First-principles data

[MACE-MPA-0+D3(BJ) (machine-learned potential)] Nb2O5 (Pmmn): volume = 14.5 Å³ per atom; vs measured: Nb2O5 (C2/c): volume = 11.91 Å³/atom (diffraction)
[DFT (r2SCAN)] MnP-type PdGe (Pnma): volume = 16.2 Å³ per atom; vs measured: volume = 15.75 Å³/atom (diffraction)
[PBE+D3(BJ)] NbSe₂ (#194): volume = 20.4 Å³ per atom; vs measured: NbSe2 (P-6m2): volume = 22.24 Å³/atom (diffraction)
[MACE-MPA-0+D3(BJ) (machine-learned potential)] GaAl₂PAs₂ (#8): volume = 21.9 Å³ per atom